DFT results

We ran PBE+U on CoF6Sr2 (Cmce) and found that its formation energy is -3.58 eV per atom.
When AlN5Sc2Y2 (I4/mmm) is calculated with PET-OMAD-S (machine-learned potential), the bulk modulus is 177 GPa.
We ran DFT (LDA) on BN (Fm-3m) and found that its calculated smallest direct gap is 5.816 eV. In experiments on BN (hexagonal (layered), P63/mmc), the smallest direct gap is 6.42 eV (film, 300 K, photocurrent excitation spectroscopy).
When MnO20Sn9 (C2/m) is calculated with PBE+U, the volume is 12.3 Å³ per atom.
We ran DFT (LDA) on AsClCuP (P3m1) and found that its elastic constant C33 is 59.20 GPa, its elastic constant C44 is 14.53 GPa and its Poisson's ratio (Hill average) is 0.337.
When bismuth-I is calculated with vdW-DF (remark: without LO-TO splitting), the highest zone-center phonon is 112 cm⁻¹. Experimentally, it has a highest zone-centre phonon of 98 cm⁻¹ (rhombohedral (A7), Raman).
When zinc metastannate (ZnSnO3) (Cm) is calculated with MACE-MPA-0 (machine-learned potential), the shear modulus (Hill average) is 33.81 GPa and the Young's modulus (Hill average) is 90.96 GPa.
We ran WC on FeCl2 (C2/m) (+0.5% uniaxial strain along [010]) (remark: not the ground state) and found that its largest spin moment on one atom is 3.466 μB. Experimentally, unstrained FeCl2 (R-3m) has an ordered moment of 4.5 μB (for Fe).
When FeSi-type RuSi (P213) is calculated with DFT-PBEsol, the calculated smallest direct gap is 0.327 eV. Experiment gives it a band gap of 0.26 eV (electrical transport).
When CrTa2W2Zr (C2/m) is calculated with PET-OMat-S (machine-learned potential) (remark: without LO-TO splitting), the highest zone-center phonon is 365 cm⁻¹.
We ran DFT-PBE on Fe13Mn3 (P4/mmm) ((001) plane strained biaxially by +1.5%) and found that its density of states within about 0.4 eV of the Fermi level is 1.071 states/eV per atom, its spin polarisation near the Fermi level is 41.81 % and its largest spin moment on one atom is 2.281 μB.
We ran GFN1-xTB (tight binding) on GeSi14Sn (P-42m) (-3% strain applied along the [100] axis) and found that its energy relative to the unstrained cell is 5.144 meV/atom and its uniaxial stress, positive in tension is -2.359 GPa.
When a sheet of HAlO2 (+2.4% uniaxial strain in its plane, at right angles to a shortest lattice vector, other dimensions held) is calculated with DFT-PBEsol, the ionization energy is 5.81 eV.
We ran SevenNet-0 (machine-learned potential) on AlMg2Mn3S8 (R-3m) and found that its volume is 19.5 Å³ per atom.
We ran WC on a two-dimensional structure of SeSnTe and found that its density of states within about 0.2 eV of the Fermi level is 0.656 states/eV per atom.
We ran GW (G0W0 from PBE) on tetragonal PbTiO3 (P4mm) (-2.4% biaxial strain in the (100) plane) and found that its calculated smallest direct gap is 4.238 eV.
When Ga2In2P3Sb (Cm) is calculated with DFT (LDA), the calculated band gap is 0.00 eV.
When ZrTiSe4 (P-4m2) is calculated with DFT-PBE (remark: doubtful), the density of states within about 0.2 eV of the Fermi level is 0.108 states/eV per atom.
We ran DFT-PBE on CEr2Fe17 (C2/m) and found that its lattice constant a is 9.577 Å, its lattice constant b is 8.558 Å, its lattice constant c is 6.375 Å and its β of the conventional cell is 99.40 °.
When AuIn3 (Immm) (on the lattice of CuIn3) is calculated with DFT-PBEsol (remark: doubtful), the mean Fermi velocity is 10.95 10⁵ m/s.
When S7SeV4 (R3m) is calculated with DFT (LDA) (remark: doubtful: it includes the strain energy of another functional's geometry), the formation energy is -0.91 eV per atom.
When Co3Fe (Cmmm) is calculated with DFT-PBEsol, the lattice constant a is 4.953 Å, the lattice constant b is 6.975 Å, the lattice constant c is 2.481 Å, the density is 9.015 g/cm³, the mean distance to the nearest neighbour is 2.472 Å and the shortest distance from Fe to its first shell of neighbours is 2.472 Å.
When B4Co3LaO12 (R32) ((0001) plane strained biaxially by +1%) is calculated with SevenNet-l3i5 (machine-learned potential), the volume is 10.4 Å³ per atom.
We ran DFT-r2SCAN on cubic perovskite AlLaO3 (+3% strain applied along the [110] axis) and found that its volume is 11.1 Å³ per atom. In the lab, unstrained AlLaO3 (Pm-3m) shows a volume of 11.08 Å³/atom (diffraction).